DFT results

| Crystal | Space group | Theory | Remark | Result | experiment |
|---|---|---|---|---|---|
| CsBiFe2O5 | P2/c | PBE+U | - | site magnetic moment (max.) 3.57 μ_B; magnetisation μ0M 0.00 T; energy gain of the FM state over the most stable alternative spin configuration -308 meV per magnetic atom | - |
| NbV2Cl7 | C2/m, no. 12 | r2SCAN+U+rVV10 | - | site magnetic moment (max.) 2.45 μ_B; magnetisation μ0M 0.00 T; energy gain of the FM state over the most stable alternative spin configuration -50.1 meV per magnetic atom | - |
| Cs3NiO2(O2)2 | P1, no. 1 | r2SCAN+U | - | site magnetic moment (max.) 0.81 μ_B; magnetisation μ0M 0.15 T; energy gain of the FM state over the most stable alternative spin configuration 4.5 meV per magnetic atom | - |
| Ba2FeWO6 | I4/mmm, no. 139 | r2SCAN+U | - | site magnetic moment (max.) 3.46 μ_B; magnetisation μ0M 0.00 T; energy gain of the FM state over the most stable alternative spin configuration -5 meV per magnetic atom | Ba2FeWO6 (I4/m): ordered moment = 3.49 μB (for Fe, 10 K, neutron powder diffraction) |
| RbVCl3 | P63/mmc, no. 194 | r2SCAN meta-GGA | - | site magnetic moment (max.) 2.38 μ_B; magnetisation μ0M 0.00 T; energy gain of the FM state over the most stable alternative spin configuration -154 meV per magnetic atom | ordered moment = 2.31 μB (for V, extrapolated to 0 K, by neutron scattering) |
| melilite-type Ba2MnSi2O7 | - | r2SCAN meta-GGA | the magnetic order is undecided | site magnetic moment (max.) 4.02 μ_B; magnetisation μ0M 0.00 T; energy gain of the FM state over the most stable alternative spin configuration -3 meV per magnetic atom | ordered moment = 4.1 μB (powder, for Mn, neutron diffraction at 0.53 TN) |
| AlV(OH)6 | P1, no. 1 | r2SCAN+U+rVV10 | the magnetic order is undecided | site magnetic moment (max.) 1.55 μ_B; magnetisation μ0M 0.24 T; energy gain of the FM state over the most stable alternative spin configuration 0.0 meV per magnetic atom | - |
| CoB | I41/amd, no. 141 | r2SCAN meta-GGA | the magnetic order is undecided | site magnetic moment (max.) 0.34 μ_B; magnetisation μ0M 0.23 T; spin polarization ratio at the Fermi energy (absolute value) 26 %; energy gain of the FM state over the most stable alternative spin configuration 1.8 meV per magnetic atom | - |
| GdPtZn2Ga2 | Cmcm | r2SCAN+rVV10 | - | site magnetic moment (max.) 7.09 μ_B; magnetisation μ0M 0.00 T; spin polarization ratio at the Fermi energy (absolute value) 0.0 %; energy gain of the FM state over the most stable alternative spin configuration -9.9 meV per magnetic atom | - |
| FrCuF3 | C2/c | r2SCAN meta-GGA | - | site magnetic moment (max.) 0.75 μ_B; magnetisation μ0M 0.00 T; energy gain of the FM state over the most stable alternative spin configuration -19 meV per magnetic atom | - |
| Cs2MoCl4 | P4/mmm, no. 123 | HSE06 hybrid DFT | - | site magnetic moment (max.) 2.57 μ_B; magnetisation μ0M 0.00 T; energy gain of the FM state over the most stable alternative spin configuration -48 meV per magnetic atom | - |
| SrNi6 | P-31m, no. 162 | DFT (PBEsol) | the magnetic order is undecided | site magnetic moment (max.) 0.55 μ_B; magnetisation μ0M 0.33 T; spin polarization ratio at the Fermi energy (absolute value) 76 %; energy gain of the FM state over the most stable alternative spin configuration 2 meV per magnetic atom | - |
| Ba4Fe6O13 | I-43m, no. 217 | r2SCAN+U | - | site magnetic moment (max.) 3.69 μ_B; magnetisation μ0M 0.00 T; energy gain of the FM state over the most stable alternative spin configuration -314 meV per magnetic atom | - |
| VNi6Si | P4/mmm, no. 123 | r2SCAN meta-GGA | - | site magnetic moment (max.) 0.37 μ_B; magnetisation μ0M 0.06 T; spin polarization ratio at the Fermi energy (absolute value) 45 %; energy gain of the FM state over the most stable alternative spin configuration 2 meV per magnetic atom | - |
| CeRh3B2 | P6/mmm, no. 191 | DFT (PBE) | - | site magnetic moment (max.) 0.63 μ_B; magnetisation μ0M 0.10 T; spin polarization ratio at the Fermi energy (absolute value) 44 %; energy gain of the FM state over the most stable alternative spin configuration 2 meV per magnetic atom | ordered moment = 0.56 μB (for Ce, polarized neutron diffraction), saturation moment per atom = 0.06667 μB (hexagonal, quoted from earlier experiments) |
| Cr2O3F | P1, no. 1 | r2SCAN+U | - | site magnetic moment (max.) 2.32 μ_B; energy gain of the FM state over the most stable alternative spin configuration 14 meV per magnetic atom | - |
| Cs2BeCrCl6 | P-1, no. 2 | r2SCAN+rVV10 | - | site magnetic moment (max.) 3.39 μ_B; magnetisation μ0M 0.00 T; energy gain of the FM state over the most stable alternative spin configuration -51 meV per magnetic atom | - |
| LiCr(CN2)2 | Pnnm, no. 58 | DFT (PBE) | - | site magnetic moment (max.) 2.38 μ_B; magnetisation μ0M 0.00 T; energy gain of the FM state over the most stable alternative spin configuration -6 meV per magnetic atom | - |
| EuCo2Al9 | P6/mmm, no. 191 | r2SCAN meta-GGA | - | site magnetic moment (max.) 6.92 μ_B; magnetisation μ0M 0.40 T; spin polarization ratio at the Fermi energy (absolute value) 23 %; energy gain of the FM state over the most stable alternative spin configuration 0.0 meV per magnetic atom | - |
| Mg2FeWO6 | P1, no. 1 | r2SCAN+U | - | site magnetic moment (max.) 3.87 μ_B; magnetisation μ0M 0.43 T; energy gain of the FM state over the most stable alternative spin configuration -14.6 meV per magnetic atom | - |
| Gd2PdN2 | I4/mmm, no. 139 | DFT (PBE) | - | site magnetic moment (max.) 6.77 μ_B; magnetisation μ0M 0.00 T; spin polarization ratio at the Fermi energy (absolute value) 0.0 %; energy gain of the FM state over the most stable alternative spin configuration -4 meV per magnetic atom | - |
| Li2V(PO4)F | C2/c | r2SCAN+U | - | site magnetic moment (max.) 2.25 μ_B; magnetisation μ0M 0.00 T; energy gain of the FM state over the most stable alternative spin configuration -7 meV per magnetic atom | - |
| SrFeO3 | R-3m, no. 166 | r2SCAN+U | - | site magnetic moment (max.) 3.53 μ_B; magnetisation μ0M 0.00 T | SrFeO3 (Pm-3m): ordered moment = 2.96 μB (for Fe, at 2 K, by neutron diffraction, on a single crystal), saturation moment per atom = 0.7 μB (in a saturating field, 4 K, pulsed-field magnetization along [111]) |
| FeOsF6 | P-1 | r2SCAN+U | - | site magnetic moment (max.) 3.48 μ_B; magnetisation μ0M 0.00 T; energy gain of the FM state over the most stable alternative spin configuration -14 meV per magnetic atom | - |